Simulation summary

trigonal ordered Hf0.5Ti0.5S2 (space group P-3m1, no. 164) | r2SCAN+D3(BJ)-ATM | C33: 36.36 GPa | C44: 10.60 GPa | ν_H: 0.212
BaCu2Se2 (space group I4/mmm) | r2SCAN | C33: 99.69 GPa | C44: 13.27 GPa | ν_H: 0.346 | v_L (polycrystal): 3.725 km/s | aggregate shear-wave velocity V_S: 1.806 km/s | Debye temperature (elastic): 216.5 K
trigonal Se4SnTa (space group P-3m1, no. 164) | PBE+D3(BJ) | C33: 46.80 GPa | C44: 13.82 GPa
rhombohedral N8PbSi5 (space group R-3m, no. 166) | GFN1-xTB (tight binding) | C33: 422.7 GPa | C44: 153.5 GPa | ν_H: 0.200 | v_L (polycrystal): 8.659 km/s | aggregate shear-wave velocity V_S: 5.301 km/s | Debye temperature (elastic): 815.6 K
wurtzite GaP | PBEsol | C33: 189.6 GPa | C44: 42.45 GPa
AuInO2 (space group R-3m) | r2SCAN+rVV10 | C33: 365.5 GPa | C44: 13.61 GPa | ν_H: 0.392 | v_L (polycrystal): 4.425 km/s | aggregate shear-wave velocity V_S: 1.869 km/s | Debye temperature (elastic): 257.0 K
trigonal ordered In0.5Al0.5N (space group P3m1, no. 156) | PBEsol | C33: 331.5 GPa | C44: 62.00 GPa
WZ InP | PBEsol | C33: 130.7 GPa | C44: 26.44 GPa | ν_H: 0.293 | Vickers hardness H_V from an empirical formula: 4.822 GPa | v_L (polycrystal): 4.785 km/s | aggregate shear-wave velocity V_S: 2.588 km/s; vs measured: InP (F-43m): Poisson's ratio 0.36, Vickers hardness 4.2 GPa, longitudinal speed of sound 5.16 km/s; InP (zincblende, F-43m): transverse speed of sound 3.1 km/s (300 K)
ReSSe (space group P63mc) | optB88-vdW | C33: 63.05 GPa | C44: 17.88 GPa
trigonal S2SeSn2Te (space group P3m1, no. 156) | PBE+D3 | C33: 25.08 GPa | C44: 8.81 GPa
rhombohedral As2BIn3P2 (space group R3m, no. 160) | r2SCAN | C33: 160.0 GPa | C44: 30.35 GPa | ν_H: 0.307 | Vickers hardness H_V from an empirical formula: 4.676 GPa | v_L (polycrystal): 4.712 km/s | aggregate shear-wave velocity V_S: 2.487 km/s
trigonal AlLiS2 (space group P3m1, no. 156) | PBE | C33: 53.80 GPa | C44: 12.55 GPa | ν_H: 0.295 | v_L (polycrystal): 5.621 km/s | aggregate shear-wave velocity V_S: 3.031 km/s | Debye temperature (elastic): 369.9 K
hexagonal Ba3SeTe2 (space group P-6m2, no. 187) | PBEsol | C33: 64.99 GPa | C44: 20.99 GPa
In3ScO6 (space group R3) | PBE | C33: 211.4 GPa | C44: 61.10 GPa | ν_H: 0.322 | v_L (polycrystal): 6.225 km/s | aggregate shear-wave velocity V_S: 3.191 km/s | Debye temperature (elastic): 453.1 K
tetragonal AgAsSn (space group P4_2/mmc, no. 131) | PBEsol | C33: 48.31 GPa | C44: 1.96 GPa
rhombohedral Al2GaInO6 (space group R3, no. 146) | PBE+D3(BJ) | C33: 308.9 GPa | C44: 96.37 GPa | ν_H: 0.267 | v_L (polycrystal): 7.747 km/s | aggregate shear-wave velocity V_S: 4.367 km/s | Debye temperature (elastic): 674.4 K